Calculations on a (11-20)-oriented surface of YAlN2 in P3m1 (8.6 Å film) with GGA-PBE yield an electron affinity (EA) of 1.9 eV.
With GGA-PBEsol, we obtain for a (11-20)-oriented surface of NaNbO3 in R3c (11.0 Å film) an electron affinity (EA) of 4.0 eV.
As measured, Li3Sb (hexagonal, P63/mmc) has an electron affinity of 2.9 eV (n-type photocathode). With GGA-PBEsol, we obtain for a (110)-oriented surface of Li3Sb in Fm-3m (11.5 Å film) an electron affinity (EA) of 3.1 eV.
With optB86b-vdW, we obtain for a (001)-oriented surface of SrCuO2 in Cmcm (8.0 Å film) an electron affinity (EA) of 3.6 eV.
Measurements on the (100) surface of Ga2O3 (C2/m) find an electron affinity of 4 eV (single crystal, (100) face, photoemission spectroscopy). With HSE06@PBE, we obtain for a (100)-oriented surface of β-Ga2O3 in C2/m (5.9 Å film) an electron affinity (EA) of 4.2 eV.
With GGA-PBEsol, we obtain for a (010)-oriented surface of ZrTiO4 in P21/m (5.8 Å film) an electron affinity (EA) of 3.5 eV.
In experiments on BN (cubic, F-43m), the electron affinity is -0.3 eV. With LDA, we obtain for a sheet of BN in P-6m2 (3 layers) an electron affinity (EA) of 1.8 eV.
With WC, we obtain for a (110)-oriented surface of Sn2SiGe in Imm2 (12.4 Å film, hydrogen-capped) an electron affinity (EA) of 4.0 eV.
With revTPSS, we obtain for a thin film exposing the (001) face of ScLuO3 (about 12 Å thick (on the ordered crystal's own axes), with Se for the outermost O) an electron affinity (EA) of 4.4 eV.
Calculations on an isolated sheet of CrPS4 in C2/m (1 layer) with LDA yield an electron affinity (EA) of 5.0 eV.
With HSE, we obtain for a (11-20)-oriented surface of InGaP2 in P3m1 (10.0 Å film) an electron affinity (EA) of 3.6 eV.
Calculations on a (001)-oriented surface of GaScO3 in C2/m (11.7 Å film) with LDA yield an electron affinity (EA) of 4.6 eV.
Calculations on the (010) surface of AgTlTe in Pnma (4.8 Å film) with HSE06@PBE yield an electron affinity (EA) of 3.2 eV.
Experiment gives the (10-10) surface of GaN (P63mc) an electron affinity of 4.06 eV ((10-10) face, scanning tunnelling spectroscopy in vacuum). Calculations on a (10-10)-oriented surface of wurtzite GaN in P63mc (11.0 Å film) with GGA-PBE yield an electron affinity (EA) of 4.0 eV.
With rev-vdW-DF2, we obtain for an isolated sheet of InGaSSe in Cm (1 layer) an electron affinity (EA) of 4.6 eV.
With rev-vdW-DF2, we obtain for a (010)-oriented surface of LiSbSe2 in P21/m (14.4 Å film) an electron affinity (EA) of 4.8 eV.
As measured, SnSe (orthorhombic (GeS-type, Pnma)) has an electron affinity of 4.03 eV ((100) face, photoemission plus optical absorption). With GGA-PBE, we obtain for a (110)-oriented surface of NaCl-type SnSe (8.4 Å film) an electron affinity (EA) of 3.8 eV.
With GGA-PBEsol, we obtain for a (11-20)-oriented surface of Pb2SSe in R-3m (8.5 Å film) an electron affinity (EA) of 3.5 eV.
With LDA, we obtain for a neutral Se-site vacancy (V_Se) in a sheet of MoSe2 (36-atom cell) an electron affinity (EA) of 4.7 eV.
Calculations on a (11-20)-oriented surface of MgScGaO4 in R3m (6.6 Å film) with HSE yield an electron affinity (EA) of 2.1 eV.
In the lab, LiNbO3 (R3c) shows an electron affinity of 1.5 eV. Calculations on the (11-20) surface of ferroelectric LiNbO3 in R3c (10.3 Å film) with vdW-DF-cx yield an electron affinity (EA) of 3.9 eV.
Measurements on MgO (Fm-3m) find an electron affinity of 1 eV. Calculations on a (10-10)-oriented surface of wurtzite MgO (11.4 Å film) with LDA yield an electron affinity (EA) of 2.9 eV.
With LDA, we obtain for a (010)-oriented surface of Ga3AlP3As in Cm (5.9 Å film) an electron affinity (EA) of 5.2 eV.
Calculations on a (110)-oriented surface of Ge7Si in C2/m (13.0 Å film, hydrogen-capped) with HSE06@PBE yield an electron affinity (EA) of 3.6 eV.
With GGA-PBEsol, we obtain for a (010)-oriented surface of Al4As3Sb in Cm (8.2 Å film) an electron affinity (EA) of 4.3 eV.
With HSE06@PBE, we obtain for a (001) film of ZrO2 (about 8 Å thick, with Ge for the outermost Zr) an electron affinity (EA) of 3.9 eV.
Calculations on a (11-20)-oriented surface of CaBaS2 in R-3m (8.5 Å film) with HSE06@PBE yield an electron affinity (EA) of 1.6 eV.
With LAK, we obtain for a (001)-oriented surface of strontianite (SrCO3) (16.8 Å film) an electron affinity (EA) of 0.4 eV.
Measurements on GaSe (phase not stated) find an electron affinity of 3.35 eV. Calculations on an isolated sheet of 2H beta-GaSe (1 layer) with r2SCAN+D3(BJ) yield an electron affinity (EA) of 3.6 eV.
With r²SCAN, we obtain for a (010)-oriented surface of GaAlAsP in Cm (17.7 Å film) an electron affinity (EA) of 4.2 eV.
With HSE06@PBE, we obtain for an isolated sheet of Mg2ZnCl6 in C2/m (1 layer) an electron affinity (EA) of 2.5 eV.
Calculations on a (11-20)-oriented surface of Cd2SeTe in R3m (4.5 Å film) with GGA-PBEsol yield an electron affinity (EA) of 3.6 eV.